First-principles data

crystal & symmetry & system & functional & remark & result & experimental value \\
\hline
tetragonal Rh$_{8}$Cu (110) surface & I4/mmm, tetragonal & 5.6-Å-thick slab & SevenNet-l3i5 (machine-learned potential) & - & surface energy σ 1.99 J/m² & - \\
Na3Sr3La3OF17 & P1 & - & HSE06 & - & computed largest gap near E$_{F}$ 4.051 eV; computed electronic gap between occupied and empty levels 3.732 eV; highest spin moment of any atom 0.911 Bohr magnetons & - \\
Cu2SnS3 & Cmc21 & - & MACE-MPA-0+D3(BJ) (machine-learned potential) & - & average volume per atom 19.4 Å³ per atom & Cu2SnS3 (Cc): volume = 20.06 Å³/atom (293 K, diffraction) \\
RbCrSe2 & R3m & - & optB88-vdW+U & - & highest spin moment of any atom 3.355 Bohr magnetons & - \\
RbLaS2 & R-3m & neutral Rb vacancy, 28-atom cell, from the pure elements & r2SCAN & - & formation energy E$_{f}$ 4.05 eV & - \\
rhombohedral ordered Ga$_{0.5}$Al$_{0.5}$Bi & R3m, rhombohedral & tellurium atom occupying a bismuth lattice site (next to 3 Al and 1 Ga), 1/14 substitution & LDA & - & density of states within about 0.4 eV of the Fermi energy 0.137 states/eV per atom & - \\
orthorhombic CaAgAsO$_{4}$ & Cmcm, orthorhombic & - & HISS & - & computed largest gap near E$_{F}$ 4.019 eV; computed electronic gap between occupied and empty levels 4.019 eV & - \\
orthorhombic Ti$_{3}$TaMo$_{8}$ & Immm, orthorhombic & lead atom occupying a molybdenum lattice site (next to 9 Mo, 2 Ta and 3 Ti), 1/24 substitution & PBEsol & - & ΔE$_{sub}$ 2.22 eV & - \\
monoclinic ordered W$_{0.25}$Mo$_{0.75}$Se$_{1.5}$Te$_{0.5}$ & Cm, monoclinic & bismuth atom occupying a selenium lattice site (site 1 of 3), 1/12 substitution & HSE06 & - & computed largest gap near E$_{F}$ 1.039 eV; computed electronic gap between occupied and empty levels 0.000 eV & - \\
trigonal ZrPtS$_{3}$Te & P3m1, trigonal & - & rVV10 & doubtful: the average over energy may be far from the value at the Fermi level itself, and can even change the other way & density of states within about 0.4 eV of the Fermi energy 0.273 states/eV per atom & - \\
La2Ni4GeSi3 & P-4m2 & neutral Ni vacancy (site 1 of 3), 30-atom cell & AM05 & - & density of states within about 0.4 eV of the Fermi energy 0.620 states/eV per atom & - \\
monoclinic ordered Mg$_{0.4}$Hg$_{0.2}$Zn$_{0.4}$Se & Cm, monoclinic & neutral oxygen at an interstitial site, 30-atom simulation cell, with respect to the elemental phases & HSE06 & doubtful: it includes the strain energy of another functional's geometry & formation energy E$_{f}$ -0.25 eV & - \\
monoclinic Ni$_{2}$VPO$_{7}$ & Cm, monoclinic & chromium atom occupying a nickel lattice site, 1/6 substitution & r2SCAN & - & total spin moment per cell 14 Bohr magnetons & - \\
TiV3 & Cmcm & (010) surface, 8.6 Å film & r2SCAN & - & average distance from each atom to its closest neighbor 2.473 Å; separation of the film's two opposite outermost atomic planes 6.425 Å; shortest interatomic distance 2.390 Å & - \\
orthorhombic In$_{8}$GaBi$_{2}$ & Immm, orthorhombic & - & PET-OMAD-S (machine-learned potential) & - & B$_{0}$ 41 GPa & - \\
trigonal ordered Sr$_{0.5}$Ca$_{0.5}$CuAs & P$\bar{3}$m1, trigonal & - & HSE06 & - & lattice constant a 4.240 Å; lattice constant c 8.207 Å; calculated density 5.258 g/cm³; average distance from each atom to its closest neighbor 2.693 Å; shortest interatomic distance 2.449 Å & - \\
tetragonal Ag$_{2}$CdSiSe$_{4}$ & I$\bar{4}$2m, tetragonal & magnesium atom occupying a silver lattice site, 1/8 substitution & HSE06 & - & computed largest gap near E$_{F}$ 1.220 eV; computed electronic gap between occupied and empty levels 0.000 eV & - \\
orthorhombic ZrNb$_{3}$Ta$_{2}$Au$_{4}$ & Amm2, orthorhombic & - & HSE06 & - & formation enthalpy -0.22 eV/atom & - \\
O3-sodium titanium disulfide (11$\bar{2}$0) surface & R$\bar{3}$m, rhombohedral & 6.9-Å-thick slab & HSE06 & doubtful: it includes the strain energy of another functional's geometry & surface energy σ 0.51 J/m² & - \\
monoclinic K$_{2}$NaTlI$_{4}$ & P2/m, monoclinic & neutral oxygen at an interstitial site, 32-atom simulation cell, with respect to the elemental phases & PBEsol & - & formation energy E$_{f}$ 0.22 eV & - \\
trigonal In$_{2}$Sn$_{7}$ (10$\bar{1}$0) surface & P$\bar{3}$1m, trigonal & 19.7-Å-thick slab & MACE-MPA-0 (machine-learned potential) & - & surface energy σ 0.31 J/m² & - \\
wurtzite MgTe & P63mc & - & r2SCAN & - & computed largest gap near E$_{F}$ 3.161 eV; computed electronic gap between occupied and empty levels 3.161 eV & band gap = 3.49 eV (β, wurtzite, direct) \\
D022 vanadium trialuminide & I4/mmm, tetragonal & silver atom occupying a vanadium lattice site, 1/9 substitution & r²SCAN+D3(BJ)-ATM & - & ΔE$_{sub}$ 2.38 eV & - \\
orthorhombic TaIr & Pmma, orthorhombic & - & optB88-vdW & - & density of states within about 0.4 eV of the Fermi energy 0.779 states/eV per atom & - \\
monoclinic Hf$_{5}$C$_{3}$Sn$_{2}$ & C2/m, monoclinic & neutral vacancy on the hafnium sublattice (site 3 of 3), 30-atom simulation cell, with respect to the elemental phases & PBEsol & - & formation energy E$_{f}$ 4.97 eV & - \\
hexagonal TiS (titanium monosulfide) & P$\bar{6}$m2, hexagonal & gold atom occupying a titanium lattice site, 1/18 substitution & PET-MAD-S 1.6 (machine-learned potential) & - & ΔE$_{sub}$ 4.12 eV & - \\
tetragonal ZrPt$_{6}$Sn & P4/mmm, tetragonal & - & r²SCAN+SOC & - & density of states within about 0.4 eV of the Fermi energy 0.292 states/eV per atom & - \\
LiNbO3-type magnesium titanate (11$\bar{2}$0) surface & R3c, rhombohedral & 5.1-Å-thick slab & HSE06 & - & IP 7.68 eV & - \\
Mg$_{2}$Sc$_{3}$Pd$_{4}$ & - & (0001) thin film, film thickness ~9 Å, plane indexed on the ordered lattice, Y replacing the outermost Sc atoms & HSEsol & - & computed band gap 0.00 eV & - \\
tetragonal CrAl$_{8}$ (001) surface & I4/mmm, tetragonal & 7.8-Å-thick slab & PBEsol & doubtful & spin polarisation of the electronic states near the Fermi level -7.93 % & - \\
rhombohedral ordered YP$_{0.8}$Sb$_{0.2}$ (11$\bar{2}$0) surface & R$\bar{3}$m, rhombohedral & 8.0-Å-thick slab & rev-vdW-DF2 & doubtful: it includes the strain energy of another functional's geometry & surface energy σ 1.54 J/m² & - \\
Zr6Ru5Pd & C2/m & Hf substituting for Zr (14-fold site), 1 in 12 & optB86b-vdW & - & density of states within about 0.4 eV of the Fermi energy 0.579 states/eV per atom & - \\